At the r2SCAN level, trigonal Co2PbGe2 (space group P-3m1, #164) shows an average DOS within approximately ±0.2 eV of the Fermi level of 0.637 states/eV per atom.

At the BEEF-vdW level, orthorhombic NbMoN (space group Pmn21, #31) shows a V/N of 12.9 Å³ per atom.

At the PET-MAD-S 1.6 (machine-learned potential) level, rhombohedral RaSnCl6 (space group R-3, #148) shows a bulk modulus of 20 GPa.

According to PBEsol, CsY2TlSe4 (space group P-6m2) (-0.5% uniaxial strain along [0001]) (remark: without LO-TO splitting) has a highest Γ-point phonon frequency of 224 cm⁻¹.

At the HSE06 level, tetragonal Sr2MnSnO6 (space group I4/m, #87) shows a lowest ω_opt(Γ) (< 0 if imaginary) of 16.49 cm⁻¹.

According to PBEsol, cubic Ti7Ge (space group Pm-3, #200) has an average DOS within approximately ±0.2 eV of the Fermi level of 1.661 states/eV per atom, a G_VRH of 33.22 GPa, a Young's modulus (Voigt–Reuss–Hill average) of 91.22 GPa, a C11 of 168.5 GPa, a C12 of 95.32 GPa and a C44 of 31.14 GPa.

In experiments on MoB (I41/amd), the volume is 10.23 Å³/atom (diffraction). At the LDA level, tetragonal molybdenum monoboride shows a V/N of 10.0 Å³ per atom.

At the TPSS level, orthorhombic LaCuPdAu (space group Pmmm, #47) shows a V/N of 19.7 Å³ per atom.

At the SevenNet-l3i5 (machine-learned potential) level, tetragonal Rb2PdF5 (space group P4/mmm, #123) ((100) biaxial strain, ε = +2.4%) shows an energy relative to the unstrained structure of 3.806 meV/atom and a mean biaxial stress (tension positive) of 1.160 GPa.

At the PBEsol level, tetragonal Al3PAs2 (space group I-4m2, #119) (at 3 GPa) shows a lowest ω_opt(Γ) (< 0 if imaginary) of 83.30 cm⁻¹, a κ_l,avg (300 K) of 43.40 W m-1 K-1, a 300 K lattice thermal conductivity (LTC) transverse to the c axis of 46.55 W m-1 K-1 and a directionally averaged lattice thermal conductivity at 300 K without isotope scattering of 43.40 W m-1 K-1.

At the r2SCAN level, monoclinic InMoO4F (space group C2/m, #12) (+3% strain along [001], no Poisson relaxation) shows a static dielectric constant κ of 5.9.

At the HSE06 level, rhombohedral MgCd3S2Se2 (space group R3m, #160) ((0001) biaxial strain, ε = +1%) shows a computed lowest direct bandgap of 1.298 eV, an energy relative to the unstrained structure of 1.708 meV/atom and a mean biaxial stress (tension positive) of 1.290 GPa.